{"formula": "GaAlPSb (112̄0)", "sg": "#160", "case": "8.3 Å thick", "xc": "LDA", "valence band maximum below the vacuum level [eV]": 5.23}
{"formula": "wurtzite BP (112̄0)", "sg": "#186", "case": "4.7 Å thick", "xc": "LDA", "valence band maximum below the vacuum level [eV]": 5.88}
{"formula": "SnTe", "sg": "#166", "case": "two-dimensional crystal, number of layers: 2", "xc": "LDA", "valence band maximum below the vacuum level [eV]": 4.34}
{"formula": "InAl3As4", "sg": "Cm", "case": "(010) surface, 4.1 Å film", "xc": "HSE06@PBE", "valence band maximum below the vacuum level [eV]": 5.90}
{"formula": "ZrGeO4", "sg": "I41/a", "case": "(001) surface, 10.5 Å film", "xc": "WC", "valence band maximum below the vacuum level [eV]": 7.32}
{"formula": "alpha-cristobalite SiO₂ (001)", "case": "5.3 Å thick", "observed": "SiO2 (amorphous): ionisation energy 9.4 eV", "xc": "PBE", "valence band maximum below the vacuum level [eV]": 8.05}
{"formula": "rutile TiO2", "sg": "P42/mnm", "case": "(100) surface, 11.6 Å film", "observed": "TiO2 (P42/mnm): ionisation energy 8.2 eV ((110) face)", "xc": "HSE06", "valence band maximum below the vacuum level [eV]": 8.65}
{"formula": "β-GaS", "case": "two-dimensional crystal, 1-layer", "observed": "GaS (P63/mmc): ionisation energy 6.5 eV", "xc": "PBE+D3(BJ)", "valence band maximum below the vacuum level [eV]": 6.26}